Experiment gives YCo3 (R-3m) an ordered moment of 0.65 μB (for Co, 50 K, neutron powder diffraction). At the DFT (r2SCAN) level, YCo3 (R-3m) shows a DOS near E_F (about ±0.4 eV) of 0.891 states/eV per atom, a spin polarization around the Fermi energy of -56.96 % and a largest local spin magnetic moment μ_spin of 1.772 Bohr magnetons.

According to DFT (r2SCAN), Ca4ZnCu5Ga2 (Amm2) has a DOS near E_F (about ±0.4 eV) of 0.409 states/eV per atom.

According to MS-PBEl, Ti5Ni3Pd3Al (Imm2) (at 3 GPa) has a DOS near E_F (about ±0.4 eV) of 1.023 states/eV per atom.

According to rVV10, NbSnPt2S8 (C2/m) has a DOS near E_F (about ±0.4 eV) of 0.243 states/eV per atom.